Simulation summary

aluminum gallium nitride (Al2GaN3) (Immm) was studied in DFT-r2SCAN, where its calculated smallest direct gap equals 3.591 eV. Measurements on Al2GaN3 (alloy, P63mc) find a band gap of 4.87 eV (film, optical transmittance and reflectance).
beryllium cadmium zinc telluride (BeCdZnTe3) (P3m1) was studied in DFT-PBE, where its calculated smallest direct gap equals 1.107 eV.